DFT results

1. Hg1 Lu2 Te4 [P-3m1, #164]: r2SCAN+rVV10 shear modulus μ 10 GPa, elastic modulus (E) 28 GPa
2. LuMn5Te8 [P3m1]: r2SCAN+rVV10 magnetic moment per atom 0.00 Bohr magnetons per atom
3. La2 Na1 O6 Ta1 [R3, #146]: r2SCANh calculated bandgap energy 5.65 eV
4. Gd3 Pt4 Si4 [Immm, #71]: r2SCAN meta-GGA crystal density 10.92 g/cm³, decomposition energy (negative if stable) 9 meV/atom, cohesive energy of the solid 6.04 eV/atom, DOS at the Fermi level 0.56 per eV per atom
5. Ba1 Lu2 S4 [Cmcm, #63]: r2SCAN+rVV10 formation energy -2.42 eV/atom
6. Cs1 O4 Tl1 W1 [P3m1, #156]: HSEsol magnetic moment per atom 0.00 Bohr magnetons per atom
7. Co3 Li5 O8 [P2/m, #10]: r2SCAN+U formation energy -1.68 eV/atom
8. β-MnO2 [P42/mnm]: r2SCANh electronic band gap (r2SCANh hybrid meta-GGA) 1.50 eV, difference between the direct and fundamental band gaps (r2SCANh) 0.00 eV [observed: band gap 0.26 eV (β)]
9. Ba1 O6 Sn1 Sr1 Zr1 [F-43m, #216]: G0W0 with the Bethe-Salpeter equation (from r2SCAN) lowest direct exciton energy (G0W0+BSE) 5.89 eV
10. K3OCl [Pm-3m]: GGA-PBE calculated bandgap energy 0.99 eV
11. Ag1 Cu1 O2 [P63/mmc, #194]: r2SCAN meta-GGA magnetic moment per atom 0.00 Bohr magnetons per atom
12. Ca1 P2 Zn2 [P-3m1, #164]: r2SCANh volume 19.0 Å^3/atom [observed: volume 19.31 Å³/atom (diffraction)]
13. C4 Cu1 Rb3 [P63/mmc, #194]: r2SCAN meta-GGA magnetic moment per atom 0.00 Bohr magnetons per atom
14. Cs1 Fe1 Te3 Zr1 [Cmcm, #63]: r2SCAN meta-GGA volume 33.0 Å^3/atom
15. Cu2Fe3O5 [C2/m]: r2SCAN+U maximum atomic magnetic moment μ_max 3.98 Bohr magnetons, magnetisation μ_0M 0.00 T, absolute spin polarisation at the Fermi level 0.0 %, E(lowest non-FM order) − E(FM) -38 meV per magnetic atom
16. NaBaBO3 [C2/m]: HSE06 hybrid DFT calculated smallest valence-to-conduction band separation at the same k-point 5.53 eV
17. Li2NiGe [F-43m]: the RPA on formation and cohesion (on PBEsol's orbitals) random-phase-approximation (RPA) formation energy -0.35 eV/atom
18. Cs2 Cu1 Hg2 O4 [P2/m, #10]: r2SCAN+rVV10 formation energy -0.93 eV/atom
19. B1 Co1 Mn1 [Pnma, #62]: r2SCAN meta-GGA maximum atomic magnetic moment μ_max 3.11 Bohr magnetons, magnetisation μ_0M 1.84 T, absolute spin polarisation at the Fermi level 38 %, E(lowest non-FM order) − E(FM) 19 meV per magnetic atom
20. B1 Ca2 Gd1 O5 [C2/m, #12]: r2SCAN meta-GGA crystal density 4.55 g/cm³, decomposition energy (negative if stable) 50 meV/atom, cohesive energy of the solid 6.44 eV/atom
21. O7 Rb2 U2 [C2/m, #12]: r2SCAN meta-GGA formation energy -3.02 eV/atom [observed: O7 Rb2 U2 (phase not stated): formation enthalpy -3232 kJ/mol (298.15 K, solution calorimetry)]
22. AgTaO3 [R-3]: GGA-PBEsol volume 13.3 Å^3/atom [observed: AgTaO3 (R3c): volume 12.10 Å³/atom (diffraction)]
23. Mg3Mn2VO6 [C2/m]: PBE+U formation energy -2.48 eV/atom
24. B4 Co4 U1 [P42/nmc, #137], without spin polarization: r2SCAN meta-GGA shear modulus μ 110 GPa, elastic modulus (E) 291 GPa